Calculations on ScTiIr (Pnma) with MACE-MPA-0 (machine-learned potential) yield a cell volume per atom of 18.2 Å³/atom.
With DFT-PBEsol, we obtain for orthorhombic Rh2YB2C (Fmmm, orthorhombic) a cell volume per atom of 12.0 Å³/atom.
Calculations on Nb4Fe2NiPtSn4 (I-4) with DFT (LDA) yield a cell volume per atom of 17.6 Å³/atom.
With HSE12s, we obtain for orthorhombic Nb2TiGe (Cmcm, orthorhombic) a cell volume per atom of 16.5 Å³/atom.
With mBEEF, we obtain for tetragonal Sn2BeMgP4 (I-4, tetragonal) a cell volume per atom of 22.3 Å³/atom.
With DFT-PBEsol, we obtain for orthorhombic SmKF4 (Pnma, orthorhombic) a cell volume per atom of 14.5 Å³/atom. Experimentally, SmKF4 (Pnma) has a volume of 15.10 Å³/atom (diffraction).
With DFT-PBEsol, we obtain for monoclinic HfLa2CaO6 (P21/c, monoclinic) a cell volume per atom of 14.2 Å³/atom.
With DFT-PBEsol, we obtain for rhombohedral SnTiScNaO6 (R3, rhombohedral) a cell volume per atom of 11.5 Å³/atom.
Calculations on tetragonal In4Rh6NbTi (I4/mmm, tetragonal) with TM yield a cell volume per atom of 16.2 Å³/atom.
With DFT-PBEsol, we obtain for monoclinic Ta2VTiHfC5 (Pm, monoclinic) a cell volume per atom of 10.6 Å³/atom.
Calculations on monoclinic ordered Ta0.5Nb1.5CoSi2 (C2, monoclinic) with DFT-r2SCAN yield a cell volume per atom of 14.0 Å³/atom.
With DFT-PBEsol, we obtain for trigonal Zn2MgN2 (P-3m1, trigonal) a cell volume per atom of 10.8 Å³/atom.
With DFT-PBEsol, we obtain for triclinic ordered In0.25Al0.75As (P1, triclinic) a cell volume per atom of 24.0 Å³/atom.
Calculations on tetragonal Ti4P5 (I4/m, tetragonal) with DFT-r2SCAN yield a cell volume per atom of 16.7 Å³/atom.
Calculations on orthorhombic HgBeS2 (Pna21, orthorhombic) with DFT-r2SCAN yield a cell volume per atom of 19.3 Å³/atom.
With PET-OMat-S (machine-learned potential), we obtain for hexagonal Ga3Pd2Gd (P6/mmm, hexagonal) a cell volume per atom of 18.1 Å³/atom.
Calculations on tetragonal Au8Ti (I4/mmm, tetragonal) with PET-OMat-S (machine-learned potential) yield a cell volume per atom of 17.8 Å³/atom.
Calculations on Fe4Pd2Pt3 (Fmm2) with MACE-MPA-0 (machine-learned potential) yield a cell volume per atom of 14.3 Å³/atom.
With EAM (force field), we obtain for rhombohedral ordered W1.5Mo1.5Al (R32, rhombohedral) a cell volume per atom of 16.6 Å³/atom.
Calculations on tetragonal Mo5Ti2Ta (P42/mmc, tetragonal) with DFT-PBEsol yield a cell volume per atom of 15.5 Å³/atom.
Calculations on Mn2CoNi12 (C2/m) with MACE-MPA-0 (machine-learned potential) yield a cell volume per atom of 11.1 Å³/atom.
Calculations on tetragonal RhScLaSi2 (I-4m2, tetragonal) with DFT-r2SCAN yield a cell volume per atom of 19.6 Å³/atom.
With PET-OMAD-S (machine-learned potential), we obtain for orthorhombic BiCu3Se4 (Pmm2, orthorhombic) a cell volume per atom of 22.8 Å³/atom.
With DFT-r2SCAN, we obtain for Ir4Pt4Cu3Ni3 (P1) a cell volume per atom of 13.3 Å³/atom.